DFT results

Compound	Space group	Case	Method	Remark	Result	measured
L10 FePt	P4/mmm	-	vdW-DF-cx	-	density of states within about 0.2 eV of the Fermi level 0.640 states/eV per atom; mean Fermi velocity 5.056 10⁵ m/s; spin polarisation near the Fermi level -40.06 %; largest spin moment on one atom 2.865 μB	ordered moment = 2.8 μB (for Fe, by neutron diffraction, on a bulk sample)
BaP2O6	P-31m	constrained to the RaP2O6 lattice	r²SCAN+D4	without LO-TO splitting	highest zone-center phonon frequency 910 cm-1	-
ZnCuGaAl	Cmme	-	r²SCAN+SOC	-	calculated band gap 0.00 eV	-
Hf2ZrRuN4	P4mm	-	DFT-HSE06	-	volume 11.3 Å³/atom	-
Ge5SSe2Te2	R3m	-	PET-OMAD-S (machine-learned potential)	-	elastic constant C44 34.52 GPa; Poisson's ratio (Hill average) 0.254; longitudinal speed of sound in a polycrystal 3.626 km/s; transverse speed of sound in a polycrystal 2.083 km/s; elastic Debye temperature 242.2 K	-
GaAlAsSb	R3m	under biaxial strain of -2% in the (0001) plane	DFT-PBEsol	-	energy relative to the unstrained cell 8.921 meV/atom; mean in-plane stress, positive in tension -2.679 GPa	-
NdNi4In	F-43m	-	PBEsol+DMFT	4f levels left out	calculated band gap 0.00 eV	-
Ba2CoIr3As4	C222	-	DFT-r2SCAN	-	density 9.499 g/cm³; mean distance to the nearest neighbour 2.590 Å; lattice constant a 5.757 Å; lattice constant b 12.77 Å; lattice constant c 5.753 Å; mean distance from Ir to its 4 nearest neighbours 2.449 Å	-